{"formula": "Ga2Se3", "sg": "R-3m", "xc": "PBE+D3(BJ)", "ΔHf [eV/atom]": -0.45, "experiment": "Ga2Se3 (phase not stated): formation enthalpy -406 kJ/mol (298 K, emf cell)"}
{"formula": "orthorhombic Al6 Co1 Ni1 Ru4", "sg": "Cmmm", "case": "ε_biax = +2% in the (001) plane, all other strains zero", "xc": "DFT (PBEsol)", "remark": "doubtful", "DOS near EF (about ±0.4 eV) [states/eV per atom]": 0.546, "spin polarization near the Fermi level [%]": -10.96, "highest spin magnetic moment among all atomic sites [μ_B]": 0.360}
{"formula": "cubic Ru1 Ti1", "sg": "Pm3̄m", "case": "external pressure of 3 GPa", "xc": "LAK", "DOS near EF (about ±0.2 eV) [states/eV per atom]": 0.207, "average Fermi velocity [10⁵ m/s]": 6.884}
{"formula": "Mo3WSi8", "sg": "Immm", "case": "+0.5% biaxial strain in the (010) plane", "xc": "DFT (PBE)", "DOS near EF (about ±0.4 eV) [states/eV per atom]": 0.125, "ΔE vs. the undeformed cell [meV/atom]": 0.903, "average in-plane stress (σxx + σyy)/2 (tensile > 0) [GPa]": 2.344}
{"formula": "rhombohedral Fe3 Y1", "sg": "R3̄m", "case": "under uniaxial strain of -0.75% in the [0001] direction", "xc": "DFT (PBEsol)", "net magnetic moment μ [μ_B/atom]": 1.20, "experiment": "unstrained Fe3 Y1 (R-3m): saturation moment per atom 1.25 μB"}
{"formula": "HfZrSiPd", "sg": "Pm", "case": "on the lattice of HfZrSiGe", "xc": "DFT (PBEsol)", "DOS near EF (about ±0.2 eV) [states/eV per atom]": 0.741}
{"formula": "ZrS2", "sg": "P42/nmc", "xc": "PET-OMAD-S (machine-learned potential)", "ΔE (vs. Fm3̄m phase) [meV/atom]": -28.62}
{"formula": "rhombohedral Co1 Ni4 Si10", "sg": "R3̄m", "case": "under uniaxial strain of +1.5% in the [0001] direction", "xc": "GFN1-xTB (tight binding)", "ΔE vs. the undeformed cell [meV/atom]": 0.796, "tension-positive uniaxial stress [GPa]": 0.821}
{"formula": "monoclinic Cr1 Cs1 P2 Se7", "sg": "C2", "xc": "DFT (PBE)", "atomic volume [Å^3/atom]": 31.8}
{"formula": "wurtzite aluminum nitride", "sg": "P6₃mc", "case": "under uniaxial strain of +1% in the [112̄0] direction", "xc": "GW (G0W0 from PBE)", "calculated VBM–CBM gap [eV]": 5.72, "experiment": "unstrained AlN (adamantine, P63mc): band gap 6.2 eV (300 K)"}
{"formula": "monoclinic Co2 Li3 O6 Ta1", "sg": "C2/m", "xc": "MACE-MPA-0 (machine-learned potential)", "G_VRH [GPa]": 46.35, "Young's modulus (Voigt–Reuss–Hill average) [GPa]": 121.2, "Voigt-Reuss-Hill Poisson ratio ν_VRH": 0.308, "speed of sound (longitudinal, polycrystalline) [km s⁻¹]": 5.391, "transverse wave speed cT in a polycrystalline solid [km s⁻¹]": 2.841, "elastic-constant Debye temperature TD [K]": 438.8}
{"formula": "hafnium disulfide", "case": "atomically thin sheet", "xc": "HSE06@PBE", "CBM depth below vacuum [eV]": 4.71}
{"formula": "SnO2", "case": "sheet", "xc": "DFT (PBEsol)", "calculated VBM–CBM gap [eV]": 2.74}
{"formula": "Au5AgSn2", "sg": "Amm2", "case": "at 5 GPa", "xc": "DFT (PBEsol)", "atomic volume [Å^3/atom]": 17.8}
{"formula": "hexagonal K1 Ni2 Pb9", "sg": "P6/mmm", "xc": "DFT (PBE)", "lattice constant a [Å]": 9.731, "cell length c [Å]": 4.486}
{"formula": "monoclinic Al2 Nb1 O8 Sb1", "sg": "Cm", "xc": "r2SCAN meta-GGA", "lattice constant a [Å]": 12.10, "lattice constant b [Å]": 3.798, "cell length c [Å]": 6.424, "crystallographic density Dx [g cm⁻³]": 4.673, "mean distance to the closest neighbouring atom [Å]": 1.855, "∠(a, c) of the conventional cell [deg]": 107.3}
{"formula": "PdCoOS", "sg": "R3m", "case": "+2% biaxial strain in the (11-20) plane", "xc": "DFT (PBE)", "average Fermi velocity [10⁵ m/s]": 2.611, "ΔE vs. the undeformed cell [meV/atom]": 10.28, "average in-plane stress (σxx + σyy)/2 (tensile > 0) [GPa]": 5.998}
{"formula": "tetragonal Fe1 Ni6 Pd1", "sg": "P4/mmm", "case": "(001)-plane biaxial strain: +1.5%", "xc": "DFT (PBEsol)", "strain component in the direction normal to (001) [%]": -1.809}
{"formula": "AgInCr2O8", "sg": "I-4", "case": "on the lattice of AgInMo2O8", "xc": "DFT (PBE)", "remark": "doubtful", "calculated VBM–CBM gap [eV]": 0.47}
{"formula": "HfWN", "sg": "Cm", "case": "+1.12% shear strain between [100] and [001]", "xc": "r2SCAN+rVV10", "DOS near EF (about ±0.2 eV) [states/eV per atom]": 0.304}
{"formula": "trigonal Ba1 Cd2 Sb2", "sg": "P3̄m1", "case": "cell parameters taken from BaCd₂As₂", "xc": "DFT (PBE)", "calculated minimum direct band gap [eV]": 0.456}
{"formula": "orthorhombic C3 Si7", "sg": "Imm2", "xc": "GFN1-xTB (tight binding)", "remark": "doubtful: it relaxed to a cell whose proportions differ from the given one's by over 8%; without LO-TO splitting", "highest Γ-point phonon frequency [cm^-1]": 615}
{"formula": "orthorhombic tantalum pentoxide", "sg": "Cmmm", "case": "(001)-plane biaxial strain: +1.5%", "xc": "r2SCAN meta-GGA", "atomic volume [Å^3/atom]": 14.2, "experiment": "unstrained Ta2O5 (Pmmm): volume 12.73 Å³/atom (diffraction)"}
{"formula": "cubic Ca1 Mg4 Y1", "sg": "F4̄3m", "xc": "DFT (PBEsol)", "DOS near EF (about ±0.2 eV) [states/eV per atom]": 0.703}
{"formula": "rhombohedral Co1 O2 Zn1", "sg": "R3̄m", "case": "initialized in the C2/m phase", "xc": "SCAN", "highest spin magnetic moment among all atomic sites [μ_B]": 2.659}
{"formula": "AlSb", "sg": "R-3m", "case": "at 2 GPa", "xc": "revTPSS", "DOS near EF (about ±0.2 eV) [states/eV per atom]": 0.508, "average Fermi velocity [10⁵ m/s]": 14.16}
{"formula": "orthorhombic ordered In₀.₅Ga₀.₅P₀.₇₅Sb₀.₂₅", "sg": "Cmm2", "case": "Imm2 site ordering", "xc": "r2SCAN meta-GGA", "remark": "doubtful: it includes the strain energy of another functional's geometry", "energy difference ΔE with respect to the Amm2 ordered configuration [meV/atom]": -3.420}
{"formula": "Na3As-type sodium antimonide", "case": "(0001)-plane biaxial strain: +1.5%", "xc": "r2SCAN meta-GGA", "electron effective mass m* [m0]": 0.11}
{"formula": "tetragonal Ag1 Al3 Gd1", "sg": "I4mm", "xc": "DFT (PBEsol)", "highest spin magnetic moment among all atomic sites [μ_B]": 6.812}
{"formula": "Mn2TiMoO7", "sg": "Cm", "xc": "mBJ", "highest spin magnetic moment among all atomic sites [μ_B]": 4.529}
{"formula": "trigonal Cd3 Se1 Te2", "sg": "P3m1", "case": "external pressure of 6 GPa", "xc": "PBE+D3", "atomic volume [Å^3/atom]": 29.7}
{"formula": "tetragonal Al2 Ni1 Ta1", "sg": "I4̄m2", "xc": "SCAN", "DOS near EF (about ±0.2 eV) [states/eV per atom]": 0.755, "average Fermi velocity [10⁵ m/s]": 3.404}